Calculated properties

[r2SCAN+D4] vanadium oxide V2O5 (No. 85): cell volume per atom = 12.3 Å³ per atom; vs observed: V2O5 (Pmmn): volume = 12.91 Å³/atom (diffraction)
[r2SCAN+rVV10] barium bismuth telluride Ba4Bi2Te (No. 122): cell volume per atom = 41.9 Å³ per atom
[r2SCAN] gadolinium magnesium aluminum oxide GdMgAlO4 (No. 62): cell volume per atom = 10.4 Å³ per atom
[r2SCAN+rVV10] CdZnIn4Se8 (F-43m): cell volume per atom = 25.5 Å³ per atom
[r2SCAN] zirconium copper bismuth antimonide Zr6Cu3Bi2Sb7 (No. 115): cell volume per atom = 22.6 Å³ per atom
[r2SCAN] Pr4Y3Ni3 (P63mc): cell volume per atom = 26.3 Å³ per atom
[r2SCAN] zinc vanadium nitride Zn2VN3 (No. 36): cell volume per atom = 11.5 Å³ per atom
[HSEsol] Ba7Bi8TeCl40 (No. 3): cell volume per atom = 34.2 Å³ per atom